DFT results

Within HSEsol, tetragonal beryllium tin antimonide BeSnSb2 (space group I-42d) is found to have a theoretical minimum direct band gap of 0.75 eV, a ρ of 5.67 g/cc and an energy above the lowest-energy combination of other phases of -28 meV/atom.
Within HSE06, CsZnI3 (space group Cmc21) is found to have a theoretical minimum direct band gap of 4.08 eV and a bandgap calculated with spin–orbit coupling (SOC) of 3.78 eV.
Within HSE06+D3, monoclinic Cu2CdSnSeS3 (space group Cm) is found to have a theoretical minimum direct band gap of 1.16 eV, a bandgap calculated with spin–orbit coupling (SOC) of 1.15 eV, a ρ of 5.19 g/cc and an energy above the lowest-energy combination of other phases of 2 meV/atom.
Within HSE06, rhombohedral copper tin bromide Cu2SnBr6 (space group R-3) is found to have a theoretical minimum direct band gap of 1.39 eV.
orthorhombic Rb3As2Cl9 (space group Pnma) was studied in HSE06, where its theoretical minimum direct band gap equals 3.19 eV.
tetragonal silver gallium aluminum telluride Ag2GaAlTe4 (space group I-4) was studied in HSE06, where its theoretical minimum direct band gap equals 1.64 eV.
Within HSE06, tetragonal Bi3O2Te3 (space group I4/mmm) is found to have a theoretical minimum direct band gap of 0.46 eV and a bandgap calculated with spin–orbit coupling (SOC) of 0.00 eV.
MnTiSe5 (space group P21/m) was studied in r²SCAN+rVV10, where its theoretical minimum direct band gap equals 0.15 eV.
rhombohedral Ca3Sb2Te2S4 (space group R-3m) was studied in HSE06, where its theoretical minimum direct band gap equals 1.54 eV.
Within HSE06, chalcopyrite copper indium telluride is found to have a theoretical minimum direct band gap of 0.98 eV and a bandgap calculated with spin–orbit coupling (SOC) of 0.73 eV. As measured, it has a band gap of 0.97 eV (single crystal, 300 K, direct, n-type, In-annealed, optical absorption) and a band gap of 0.95 eV (chalcopyrite, 298 K).
Within HSE06, TbAl3(BO3)4 (space group R32) (remark: 4f levels left out) is found to have a theoretical minimum direct band gap of 7.48 eV and a bandgap calculated with spin–orbit coupling (SOC) of 7.41 eV.
CdTiO3 (space group Pna21) was studied in HSE06, where its theoretical minimum direct band gap equals 3.98 eV and its bandgap calculated with spin–orbit coupling (SOC) equals 3.98 eV. Experimentally, CdTiO3 (phase not stated) has a band gap of 2.8 eV. Experimentally, CdTiO3 (Pnma) has a band gap of 2.8 eV (powder, diffuse reflectance).
Within HSE06, monoclinic Sr16Sc15SbO40 (space group Cm) is found to have a theoretical minimum direct band gap of 3.72 eV and a bandgap calculated with spin–orbit coupling (SOC) of 3.70 eV.
Within HSE06, triclinic scandium tantalum oxide Sc11Ta3O24 (space group P1) is found to have a theoretical minimum direct band gap of 5.48 eV and a bandgap calculated with spin–orbit coupling (SOC) of 5.43 eV.
Within HSE06, AgBi3Te5 (space group P3m1) is found to have a theoretical minimum direct band gap of 0.58 eV and a bandgap calculated with spin–orbit coupling (SOC) of 0.00 eV.
orthorhombic bismuth aluminum oxide BiAlO3 (space group Pcca) was studied in HSE06, where its theoretical minimum direct band gap equals 3.54 eV and its bandgap calculated with spin–orbit coupling (SOC) equals 3.26 eV.
rhombohedral gold indium selenide AuInSe2 (space group R-3m) was studied in HSE06, where its theoretical minimum direct band gap equals 1.04 eV and its bandgap calculated with spin–orbit coupling (SOC) equals 0.80 eV.
Within HSE06, tetragonal CdZnGe2P4 (space group I-4) is found to have a theoretical minimum direct band gap of 1.89 eV, a bandgap calculated with spin–orbit coupling (SOC) of 1.85 eV, a ρ of 4.36 g/cc and an energy above the lowest-energy combination of other phases of 10 meV/atom.
Within r²SCAN+rVV10, tetragonal gallium telluride (GaTe) (space group I4/mcm) is found to have a theoretical minimum direct band gap of 0.18 eV. Experiment gives GaTe (P63/mmc) a smallest direct gap of 1.45 eV (film, optical transmission).
monoclinic CaLaMgSbO6 (space group Pc) was studied in HSE06, where its theoretical minimum direct band gap equals 5.88 eV, its ρ equals 5.69 g/cc and its energy above the lowest-energy combination of other phases equals -2 meV/atom.
tetragonal yttrium silver telluride YAgTe2 (space group P-421m) was studied in r²SCAN, where its theoretical minimum direct band gap equals 1.15 eV.
Within HSE06, HgCd3Te4 (space group I-42m) is found to have a theoretical minimum direct band gap of 1.15 eV. In the lab, Cd0.75Hg0.25Te (alloy, F-43m) shows an optical gap of 1.03 eV (film, electrodeposited, annealed at 300 C, optical absorption).
LaPdBi (space group F-43m) was studied in r²SCAN+rVV10, where its theoretical minimum direct band gap equals 0.71 eV.
trigonal lithium tin nitride Li2SnN2 (space group P-3m1) was studied in HSE06, where its theoretical minimum direct band gap equals 3.44 eV and its bandgap calculated with spin–orbit coupling (SOC) equals 3.18 eV.